PET-MAD-S 1.6 (machine-learned potential) predicts that MgRbH2F [P4/mmm, no. 123] has an average volume per atom of 14 Å^3/atom. optPBE-vdW gives CuLaSe2 [R-3m, no. 166] an average volume per atom of 34 Å^3/atom. In experiments on CuLaSe2 (P21/c), the volume is 23.06 Å³/atom (diffraction).